- tetragonal Ti3B2 [P4/mbm]: MS1 volume 12 Å³/atom
- hexagonal Ti6SeO5 [P-62m], biaxially strained by +1% in the (10-10) plane: CHGNet 0.3.0 (machine-learned potential) volume 11 Å³/atom
- tetragonal perovskite SrNbO3 [I4/mcm]: PBEsol volume 13 Å³/atom [experimental value: SrNbO3 (Pnma): volume 13.07 Å³/atom (diffraction)]
- KMg4Sb3 [P4/mmm], at 2 GPa: HSE06 volume 29 Å³/atom